DFT results

compound, space group, system, theory, remark, result, lab value
monoclinic Co2PtNi6, #12, -, DFT-r2SCAN, -, calculated band-gap energy 0.0 eV, -
tetragonal Sc5In2Al(1 0 0), #139, 4.5 Å thin film, r2SCAN+D3(BJ)-ATM, -, surface formation energy 1.2 J m⁻², -
KZrTe2, -, "(11-20)-oriented film, thickness: approx. 8 Å, indexing: ordered cell, substitution: Cs for outermost K", DFT-PBEsol, -, electronic density of states near the Fermi level (within about 0.2 eV) 0.578 states/eV per atom, -
chalcopyrite silver aluminium selenide, #122, "Re incorporated on the Al sublattice (Re_{Al}), substitution level 1/8", DFT-HSE06, doubtful, calculated largest Eg near the Fermi energy 1.092 eV, "undoped AgAlSe2 (I-42d): band gap = 2.7 eV (powder, diffuse reflectance)"
BeZnTe2, Pmc21, "(010) surface, 21.4 Å film", WC, doubtful: it includes the strain energy of another functional's geometry, surface formation energy 0.3 J m⁻², -
orthorhombic Pb4SeTe3, #47, "Sn incorporated on the Pb sublattice (Sn_{Pb}) (site 3 of 3), substitution level 1/16", HLE17, -, calculated largest Eg near the Fermi energy 0.861 eV; calculated energy gap between occupied and unoccupied states 0.861 eV, -
orthorhombic Zn3Cd5SeTe7, #25, -, DFT-HSE06, -, calculated band-gap energy 1.6 eV, -
rhombohedral LaFeSi2(11-20), #166, 5.9 Å thin film, DFT-r2SCAN, doubtful, electronic density of states near the Fermi level (within about 0.2 eV) 0.961 states/eV per atom, -
Mg2C, Fm-3m, -, BEEF-vdW, -, formation energy per atom 0.2 eV atom⁻¹, -
tetragonal Sc3Pd2(1 0 0), #127, 7.3 Å thin film, DFT-HSE06, -, electronic density of states near the Fermi level (within about 0.2 eV) 0.680 states/eV per atom, -
hexagonal VNbCSn(11-20), #187, 4.7 Å thin film, HSE12, -, electronic density of states near the Fermi level (within about 0.2 eV) 0.263 states/eV per atom, -
hexagonal Ti5CuSb3, #193, "Ge incorporated on the Sb sublattice (Ge_{Sb}), substitution level 1/12", r2SCAN+SOC, doubtful: it includes the strain energy of another functional's geometry, substitution energy E_sub -0.1 eV, -